Computed values

- ClIZr (space group C2/m): DFT-LDA theoretical bandgap energy 0.51 eV
- ordered Ga0.4Al0.6N (space group I4/mmm): optPBE-vdW theoretical bandgap energy 1.79 eV [experimental value: Ga0.4Al0.6N (alloy, P63mc): band gap = 5.0 eV (film, 10 K, band-edge photoluminescence peak)]
- Ti3In (space group Pm-3m), (111) surface, 9.5 Å film: HSE06 hybrid DFT theoretical bandgap energy 0.00 eV
- ordered MoS0.5Te1.5 (space group C2/m), two-dimensional (2D) nanosheet, 4-layer: HISS+SOC theoretical bandgap energy 1.05 eV
- AsSeCl (space group P3m1), sheet, 2 layers: rSCAN theoretical bandgap energy 0.62 eV
- ζ′-Au5Sn: HSE06 hybrid DFT theoretical bandgap energy 0.00 eV [experimental value: band gap = 0 eV (a metal, no gap)]
- α-PbO2-type magnesium fluoride: HSE06 hybrid DFT theoretical bandgap energy 9.57 eV [experimental value: MgF2 (P42/mnm): band gap = 12.2 eV]
- MnAlSi (space group I4mm): HSE06+SOC theoretical bandgap energy 2.06 eV